Simulation summary

## LiGaO2 (P4/mmm)
PBEsol+D3(BJ) results
V/N: 8 A^3/atom
expt.: LiGaO2 (Pna21): volume 10.75 Å³/atom (diffraction)

## Hf5Zr2N7 (C2/m), +2% biaxial strain in the (010) plane, other dimensions held
DFT (PBE) results
mean NN distance: 2.288 angstrom
shortest Hf nearest-neighbour distance: 2.266 angstrom
d_max from Hf to its first coordination shell: 2.347 angstrom

## phosphorus(V) fluoride (P63/mmc, No. 194), +2.25% shear, axes [1-100] and [0001]
r2SCAN+D3(BJ) results
mean NN distance: 1.557 angstrom
shortest P nearest-neighbour distance: 1.537 angstrom
d_max from P to its first coordination shell: 1.597 angstrom

## NbWSe3Te (P3m1, No. 156)
PBE+D3(BJ) results
enthalpy of formation: -0.6 eV atom⁻¹

## HfSiC2 (P3m1, No. 156), (11-20)-plane biaxial strain: -0.5%
DFT (PBE) results
lowest ω_opt(Γ) (< 0 if imaginary): 31.54 1/cm

## LiCuCl2 (R-3m), at 3 GPa
r2SCAN meta-GGA results
V/N: 16 A^3/atom

## PtNi2 (I4/mmm, No. 139), -1.6% [110] uniaxial strain
PET-OMat-S (machine-learned potential) results
V/N: 12 A^3/atom

## ordered CrS0.5Se0.5 (P3m1, No. 156), in the unit cell of Mn2SSe
WC results
near-Fermi-level density of states (DOS, window half-width ≈ 0.2 eV): 0.667 states/eV per atom
⟨vF⟩: 2.896 10⁵ m/s
spin polarization near the Fermi level: 99.99 %
maximum local spin moment: 3.579 Bohr magnetons

## LT-TiPtGe
DFT (PBE) results
lowest ω_opt(Γ) (< 0 if imaginary): 189.1 1/cm
average high-frequency dielectric constant: 19.83
directionally averaged long-wavelength refractive index: 4.454
linear birefringence (e-ray index minus o-ray index): 0.000

## zinc-blende gallium(III) phosphide
GW (G0W0@PBE) results
calculated electronic band gap: 2.2 eV
expt.: band gap 2.25 eV (zincblende, indirect)

## Pb2ZrSnO6 (P4mm, No. 99), ordered P4mm structure with 67% unlike-atom pairs
PET-OMat-S (machine-learned potential) results
V/N: 15 A^3/atom

## Al3PAs2 (P3m1)
GFN1-xTB (tight binding) results
C44: 26.51 GPa
Poisson's ratio (Voigt–Reuss–Hill average): 0.303
empirical Vickers hardness estimate: 4.692 GPa
longitudinal wave speed cL in a polycrystal: 5.710 km s⁻¹
polycrystalline transverse sound velocity: 3.038 km s⁻¹
Debye temperature from elastic constants: 363.3 K

## In2GaSb3 (Imm2, No. 44)
MACE-MPA-0 (machine-learned potential) results
remark: without LO-TO splitting
highest Γ-point phonon frequency: 196 1/cm

## VSiCSn (P3m1)
DFT-LDA results
remark: doubtful: it includes the strain energy of another functional's geometry
enthalpy of formation: 0.6 eV atom⁻¹

## Ba2TiVS6 (P-3m1, No. 164), (0001)-plane biaxial strain: -1%
SevenNet-0 (machine-learned potential) results
V/N: 23 A^3/atom

## brucite-type H2CdO2, -1% [0001] uniaxial strain
PBE+D3(BJ) results
calculated electronic band gap: 1.6 eV
expt.: H2CdO2 (P-3m1): band gap 4.45 eV (nanostructure, 40 nm, optical absorption)

## ordered AlAs0.5Sb0.5 (P3m1, No. 156), +1.5% [1-100] uniaxial strain
GW (G0W0@PBE) results
calculated electronic band gap: 0.8 eV

## Sc2Ge2S5, nanosheet
WC results
VBM depth below vacuum: 6.1 eV

## ilmenite-type magnesium metagermanate
DFT (PBE) results
C33: 275.8 GPa
C44: 76.03 GPa
Poisson's ratio (Voigt–Reuss–Hill average): 0.263
longitudinal wave speed cL in a polycrystal: 7.753 km s⁻¹
polycrystalline transverse sound velocity: 4.397 km s⁻¹
Debye temperature from elastic constants: 673.5 K
expt.: longitudinal speed of sound 7.97 km/s (ilmenite structure, polycrystal), transverse speed of sound 4.21 km/s (ilmenite structure, polycrystal)

## ZrGeTe4 (Cmc21, No. 36)
vdW-DF-C09 results
remark: doubtful: the gap is so narrow that the bands may be crossed or inverted
calculated electronic band gap: 0.1 eV
expt.: optical gap 0.5 eV (roughly, an indirect gap, at room temperature, from a Tauc plot, on bulk flakes)

## In2SeS (P-6m2)
PBE+D4 results
electron band mass: 0.09 m0

## HfNbCSi (R3m)
DFT (PBE) results
near-Fermi-level density of states (DOS, window half-width ≈ 0.2 eV): 0.644 states/eV per atom
⟨vF⟩: 3.777 10⁵ m/s

## Zn4SnGeSi2N8 (P1, No. 1)
DFT (PBE) results
calculated smallest valence-to-conduction band gap at the same k-point: 1.780 eV

## YSc2Ga2N5 (R3m)
r2SCAN meta-GGA results
V/N: 11 A^3/atom